When ordered Sn0.5Si1.5GeC in R3m is calculated with rev-vdW-DF2, the mean atomic volume is 16.2 Å3/atom.
We ran SCAN on ScMn6Sn4Ge2 in P6/mmm (remark: doubtful: it includes the strain energy of another functional's geometry) and found that its heat of formation is -0.24 eV/atom.
When CSi3 in P3m1 (biaxially strained by +1% in the (0001) plane) is calculated with GFN1-xTB (tight binding), the density of states within about 0.2 eV of the Fermi energy is 0.118 states/eV per atom, the E(ε) − E(0) is 2.053 meV atom⁻¹ and the mean in-plane stress σ∥ (positive = tensile) is 2.125 GPa.
We ran HSE06@PBE on SiO2 in P6_222 (applied [0001]–[11-20] shear of +2.4%) and found that its theoretical direct band gap is 7.629 eV. Experiment gives unstrained SiO2 (P42/mnm) an optical gap of 8.75 eV (single crystal, 290 K, optical absorption threshold).
We ran HSE06@PBE on ordered Sn0.5Si0.5O2 in Pmn2_1 (biaxially strained by +2.4% in the (001) plane) and found that its theoretical direct band gap is 3.172 eV.
We ran DFT-r2SCAN on a nanosheet of ordered PbS0.5Se0.5 (remark: doubtful) and found that its electron affinity is 2.76 eV.
When RuNiGe2 in Pmc21 is calculated with DFT (LDA), the heat of formation is -0.34 eV/atom.
When HT-clinoenstatite MgSiO3 (uniaxially strained by +0.5% along [100]) is calculated with rigid-ion Morse (force field), the mean atomic volume is 11.1 Å3/atom. When unstrained MgSiO3 (Pbca) is measured, the volume is 10.42 Å³/atom (diffraction).
We ran HSE06@PBE on ordered Ga0.5Al0.5N in P3m1 and found that its theoretical band gap Eg is 4.10 eV.
When NiCO3 in R-3c is calculated with MS2, the magnetic moment per atom is 0.00 μB per atom.
We ran DFT-PBE on TmNi4Ge12 in Im-3 and found that its lattice parameter a is 8.381 angstrom.
When ZnGeN2 in R3m is calculated with DFT (LDA), the heat of formation is -0.44 eV/atom.
When NiZnV2O7 in C2 is calculated with DFT-r2SCAN, the magnetic moment per atom is 0.18 μB per atom.
When AlVN2H in P-6m2 is calculated with SCAN, the density of states within about 0.2 eV of the Fermi energy is 0.143 states/eV per atom, the spin polarisation in the vicinity of the Fermi level is -6.26 % and the maximum local spin moment is 0.878 μB.
When TiO2 in P4_2/nmc is calculated with DFT-PBE, the heat of formation is -2.89 eV/atom. Experimentally, TiO2 (phase not stated) has a formation enthalpy of -939.7 kJ/mol, or -3.246 eV/atom (298.15 K).
We ran GLLB-SC on a nanosheet of ordered W0.5Mo0.5Te2 (ε_biax = -0.8% in plane) and found that its hole effective mass (harmonic mean over directions) is 0.515 m₀.
We ran DFT-PBEsol on TiSiC2 in P3m1 and found that its heat of formation is -0.14 eV/atom.
We ran DFT-PBE on Ba2H6CoO6 in P2_1/c (biaxially strained by +1.2% in the (010) plane) and found that its mean atomic volume is 11.2 Å3/atom. Experiment gives unstrained Ba2H6CoO6 (P21/c) a volume of 10.73 Å³/atom (298 K, diffraction).
When Nb2Mo2CN3 in P2/m (+1% uniaxial strain along [010]) is calculated with DFT-PBEsol, the density of states within about 0.2 eV of the Fermi energy is 0.269 states/eV per atom, the E(ε) − E(0) is 1.705 meV atom⁻¹ and the applied uniaxial stress (σ > 0 for tension) is 5.404 GPa.
We ran DFT-PBEsol on NbVO5 in Cm (at 4 gigapascals) and found that its distance from O to its farthest first-shell neighbor is 2.160 angstrom and its relative volume change is -2.796 %.
When ordered SnS1.75Se0.25 in P3m1 is calculated with PET-OMat-S+D3(BJ) (machine-learned potential), the heat of formation is -0.52 eV/atom.
We ran DFT-PBEsol on Bi-II (remark: doubtful) and found that its Fermi-surface average of vF is 11.69 10⁵ m/s and its total energy with respect to the Cmce structure is -11.29 meV atom⁻¹.
We ran DFT-PBEsol on HfSnO4 in R-3m (at 7.5 GPa) and found that its mean atomic volume is 10.5 Å3/atom.
We ran MS2 on Ag9InSnBi in P3m1 and found that its density of states within about 0.4 eV of the Fermi energy is 0.323 states/eV per atom.